hcp Ho (P63/mmc): calculated and measured properties

Volume: calculated: MS2 30.02 Å³/atom; vdW-DF-cx 29.66 Å³/atom; r²SCAN 31.64 Å³/atom; r2SCAN+D3 31.03 Å³/atom; GGA-PBEsol 29.62 Å³/atom; PBE+D3 30.07 Å³/atom; revTPSS 30.06 Å³/atom; optB88-vdW 30.3 Å³/atom; GGA-PBE 31.42 Å³/atom; B3LYP 32.42 Å³/atom; LDA 27.93 Å³/atom; HSE06 32.39 Å³/atom; r2SCAN+rVV10 31.07 Å³/atom; LAK 33.36 Å³/atom | measured: 31.12 Å³/atom (diffraction)